{"formula": "Th2SbN2", "sg": "I4/mmm", "xc": "r2SCAN, with independent particles", "k_film(365 nm)": 1.20, "film refractive index at 365 nm": 3.63}
{"formula": "Y2BC2", "sg": "No. 139", "xc": "phonons alone in PBEsol, at 300 K", "electronic mean free path ℓ at T = 300 K [nm]": 5.2}
{"formula": "zinc-blende MgTe", "xc": "derived from AMSET without the carriers' screening of phonons (r2SCAN's bands fitted to HSE06's, with spin-orbit coupling), and from the phonons' Boltzmann equation (r2SCAN+rVV10)", "peak n-type ZT at 600 K with the lattice thermal conductivity scaled from 300 K": 0.0709}
{"formula": "Ga27As25N2", "sg": "No. 1", "xc": "DFT (r2SCAN)", "calculated bandgap energy [eV]": 0.5}
{"formula": "AlCo2", "sg": "No. 123", "xc": "DFT (r2SCAN)", "net spin moment [μB per atom]": 0.8}
{"formula": "NbBr2Cl2", "sg": "No. 71", "xc": "Boltzmann equation in r2SCAN+rVV10", "r2SCAN BTE coherent share of κ_lat at 300 K [%]": 5.97, "max-to-min anisotropy ratio of the phonon thermal conductivity at 300 K from r²SCAN BTE calculations": 8.32, "smallest eigenvalue of the κ_L tensor at 300 K (r2SCAN-BTE) [W m⁻¹ K⁻¹]": 0.55, "average phonon linewidth-to-frequency ratio at 300 K from the Boltzmann transport equation with r2SCAN [%]": 2.24, "lattice thermal conductivity (κ_xx + κ_yy + κ_zz)/3 at 300 K (r2SCAN, BTE) [W m⁻¹ K⁻¹]": 1.95}
{"formula": "Ca3Ga2O6", "sg": "R-3m", "xc": "hybrid DFT (HSE06)", "calculated bandgap energy [eV]": 4.2}
{"formula": "NiBF5(100)", "sg": "No. 15", "xc": "r2SCAN+U", "surface formation energy [J m-2]": 0.3}
{"formula": "Mg5BaAs4(10-12)", "sg": "No. 164", "xc": "r2SCAN+rVV10", "ionization potential (IP) [eV]": 3.9}
{"formula": "ordered SnTe0.5S0.5(001)", "sg": "No. 6", "xc": "r2SCAN+rVV10", "surface formation energy [J m-2]": 0.2}
{"formula": "Ca2Ga2S5", "sg": "Pbca", "xc": "hybrid DFT (HSE06)", "calculated minimum direct energy gap [eV]": 3.67, "calculated band gap including spin-orbit coupling [eV]": 3.67}
{"formula": "Cd4Al6O12Te", "sg": "I-43m", "case": "(100) surface", "xc": "DFT (r2SCAN)", "remark": "perhaps lowered by a distortion", "surface formation energy [J m-2]": 1.6}
{"formula": "B2 AuSc", "xc": "DFT (r2SCAN)", "elastic shear modulus [GPa]": 42, "elastic modulus [GPa]": 113}
{"formula": "L-Mg2NF", "xc": "r2SCAN+rVV10", "formation enthalpy [eV/atom]": -2.1}
{"formula": "BiGa2Ba5(112)", "sg": "No. 140", "xc": "DFT (r2SCAN)", "E_vac − E_F [eV]": 2.0}
{"formula": "InSc3Na4Si8O24", "sg": "No. 3", "xc": "DFT (r2SCAN)", "LTC in the direction of easiest heat flow at 300 K from the phonon Boltzmann equation at the r2SCAN level [W m⁻¹ K⁻¹]": 5.76}
{"formula": "BeAg2SiTe4", "sg": "No. 121", "case": "temperature: 900, bands: hse06, carriers: holes, doping: 19", "xc": "r2SCAN's bands fitted to HSE06's (with spin-orbit coupling)", "band gap used in the calculation (HSE06 with spin-orbit coupling) [eV]": 0.66}
{"formula": "PtTh2As2", "sg": "No. 194", "xc": "rev-vdW-DF2", "mass per unit volume [g/cm3]": 11.40, "E_hull (compound itself excluded from the hull) [meV atom⁻¹]": 21, "D(E_F) [per eV per atom]": 0.15}
{"formula": "Zr2ZnAl3", "sg": "P63/mmc", "xc": "DFT-LDA", "bulk elastic modulus [GPa]": 126}
{"formula": "Al2GeSe", "sg": "I-42d", "xc": "r2SCAN+rVV10", "formation enthalpy [eV/atom]": -0.4}
{"formula": "PbGeTeO6", "sg": "P312", "xc": "DFT (r2SCAN)", "formation enthalpy [eV/atom]": -1.4}
{"formula": "ordered Ta0.75Nb0.25C", "sg": "No. 65", "xc": "DFT (r2SCAN)", "formation enthalpy [eV/atom]": -0.7}
{"formula": "SnZnAsP", "sg": "No. 9", "case": "temperature: 300", "xc": "r2SCAN+rVV10", "c-axis κ_lat at 300 K from first-principles Boltzmann transport (r²SCAN) [W m⁻¹ K⁻¹]": 23.37, "measured": "SnZnAsP (alloy, I-42d): thermal conductivity = 2.3 W/(m K) (300 K, flash thermal diffusivity)"}
{"formula": "Ti2CS", "sg": "P63/mmc", "xc": "DFT (r2SCAN)", "plasma frequency anisotropy ω_p,mid/ω_p,max along the principal axes": 1, "α_sol (flat surface) [%]": 47, "daylight transmittance at a film thickness of 10 nm [%]": 36, "localised surface plasmon Q factor (−ε_1/ε_2) for 633 nm light": 0.00, "reflectance at 633 nm [%]": 51, "variation of reflectance R with polarisation at 633 nm [points]": 5}
{"formula": "ordered Hg0.5Zn0.5Te0.25Se0.75", "sg": "No. 5", "xc": "r2SCAN's bands fitted to HSE06's (with spin-orbit coupling)", "band gap used in the calculation (HSE06 with spin-orbit coupling) [eV]": 0.81}
{"formula": "Ru2CoNb", "sg": "No. 38", "xc": "DFT (r2SCAN)", "bulk elastic modulus [GPa]": 240}
{"formula": "calcite-type FeBO3", "sg": "No. 167", "xc": "hybrid DFT (HSE06)", "ε(0)": 15}
{"formula": "Sb8S3", "sg": "P21/m", "xc": "rev-vdW-DF2", "formation enthalpy [eV/atom]": -0.1}
{"formula": "Cs2PdAg2", "sg": "Immm", "xc": "DFT (r2SCAN)", "volume per atom [Å^3/atom]": 32}
{"formula": "InAsTe3", "sg": "No. 160", "xc": "DFT (r2SCAN)", "net spin moment [μB per atom]": 0.0}
{"formula": "Sn3Te", "sg": "P4/mmm", "xc": "r2SCAN+rVV10", "net spin moment [μB per atom]": 0.0}
{"formula": "CuInSnS4", "sg": "Imma", "case": "(013) surface", "xc": "r2SCAN+rVV10", "remark": "may be polar", "surface formation energy [J m-2]": 0.7}